Simulation summary

Formula  Space group  Case  measured  Theory  Remark  Result
trigonal Bi₂CaMg₂  P-3m1, No. 164  -  hole mass 0.46 m_e (single crystal, density-of-states mass from room-temperature Seebeck and Hall data)  PBEsol  -  harmonic mean of the directional hole effective masses 0.093 m₀; GH 24.02 GPa; polycrystalline Young's modulus (Hill) 59.59 GPa; elastic stiffness constant C11 72.64 GPa; elastic stiffness constant C12 26.23 GPa
zinc-blende cadmium telluride  -  +3% uniaxial strain along [001], other dimensions held  unstrained CdTe (F-43m): hole mass 0.72 mₑ (of the heavy hole)  PBEsol+D3(BJ)  -  harmonic mean of the directional hole effective masses 0.128 m₀
cubic gallium arsenide  -  -  hole mass 0.5 m_e (298 K)  PBE+D3  doubtful: the gap is so narrow that the bands may be inverted  harmonic mean of the directional hole effective masses 0.044 m₀
zinc-blende aluminum phosphide  F-43m, No. 216  +1% biaxial strain in the (001) plane, other dimensions held  -  PBE+D3  -  harmonic mean of the directional hole effective masses 0.346 m₀; energy relative to the unstrained structure 2.397 meV atom⁻¹; ⟨σ∥⟩ (tension positive) 1.839 GPa
cubic indium phosphide  F-43m, No. 216  -  hole mass 0.64 m_e, shear modulus 36.5 GPa (zincblende, isotropic polycrystal average), Young's modulus 92 GPa (zincblende, single crystal, 300 K, any direction within (111) plane, derived from measured elastic constants, ultrasound velocity), C11 101.1 GPa (zincblende, 300 K), C12 57.6 GPa (single crystal, 298 K)  PBEsol  -  harmonic mean of the directional hole effective masses 0.110 m₀; GH 32.04 GPa; polycrystalline Young's modulus (Hill) 82.83 GPa; elastic stiffness constant C11 94.42 GPa; elastic stiffness constant C12 52.70 GPa
ZnGeN2  R-3m  -  -  PBE  -  harmonic mean of the directional hole effective masses 0.632 m₀
MgAl2O4 spinel  Fd-3m  -4.5% biaxial strain in the (001) plane  -  PBEsol  doubtful  harmonic mean of the directional hole effective masses 1.830 m₀
rock-salt BaSe  Fm-3m  at 3 GPa  -  WC  -  harmonic mean of the directional hole effective masses 0.434 m₀
alpha-lithium oxide  -  at 2.5 GPa  -  GLLB-SC  -  harmonic mean of the directional hole effective masses 1.669 m₀
ZnO  F-43m  at 3 GPa  ZnO (wurtzite, P63mc) at ambient pressure: hole mass 0.59 m_e (single value)  r2SCAN  -  harmonic mean of the directional hole effective masses 0.508 m₀
rhombohedral C₂HfSi  R3m, No. 160  -  -  PBEsol  doubtful  harmonic mean of the directional hole effective masses 1.255 m₀
tetragonal As₂Ga₂InP  I-4m2, No. 119  -  -  LDA  -  harmonic mean of the directional hole effective masses 0.063 m₀
tetragonal Al₂BP₃  I-4m2, No. 119  +1% uniaxial strain along [100]  -  optB86b-vdW  -  harmonic mean of the directional hole effective masses 0.343 m₀
cubic GeHfNi  F-43m, No. 216  -  -  PBEsol  -  harmonic mean of the directional hole effective masses 0.532 m₀; GH 91.00 GPa; polycrystalline Young's modulus (Hill) 229.4 GPa; elastic stiffness constant C11 275.4 GPa; elastic stiffness constant C12 101.8 GPa
Ba2MoWO8  I-4  -  -  PBEsol  doubtful  harmonic mean of the directional hole effective masses 2.936 m₀
MgZnTe2  R3m  -  -  LAK  -  harmonic mean of the directional hole effective masses 0.318 m₀
tetragonal lanthanum oxytelluride  I4/mmm, No. 139  +4.5% biaxial strain in the (001) plane  -  PBEsol  -  harmonic mean of the directional hole effective masses 0.538 m₀; energy relative to the unstrained structure 39.92 meV atom⁻¹; ⟨σ∥⟩ (tension positive) 6.260 GPa
tetragonal Al₂As₂BSb  I-4m2, No. 119  -  -  r2SCAN  doubtful  harmonic mean of the directional hole effective masses 0.339 m₀
rhombohedral BrKO₃  R3m, No. 160  +2.4% biaxial strain in the (0001) plane  -  LDA  -  harmonic mean of the directional hole effective masses 2.020 m₀; energy relative to the unstrained structure 3.175 meV atom⁻¹; ⟨σ∥⟩ (tension positive) 1.335 GPa
La2Se2S  P-3m1  -  -  r2SCAN  -  harmonic mean of the directional hole effective masses 0.428 m₀
rhombohedral ordered ZnS₀.₅Te₀.₅  R3m, No. 160  -0.5% uniaxial strain along [0001]  -  LDA  -  harmonic mean of the directional hole effective masses 0.195 m₀; energy relative to the unstrained structure 0.176 meV atom⁻¹; tension-positive uniaxial stress -0.488 GPa
tetragonal potassium tetrabromopalladate(II)  P4/mmm, No. 123  -  -  r2SCAN  doubtful  harmonic mean of the directional hole effective masses 3.553 m₀
B1 calcium telluride  -  at 1 GPa  -  PBE  -  harmonic mean of the directional hole effective masses 0.308 m₀
rock-salt magnesium selenide  Fm-3m, No. 225  +3% uniaxial strain along [110], other dimensions held  -  r2SCAN  -  harmonic mean of the directional hole effective masses 0.393 m₀; energy relative to the unstrained structure 6.826 meV atom⁻¹; tension-positive uniaxial stress 3.548 GPa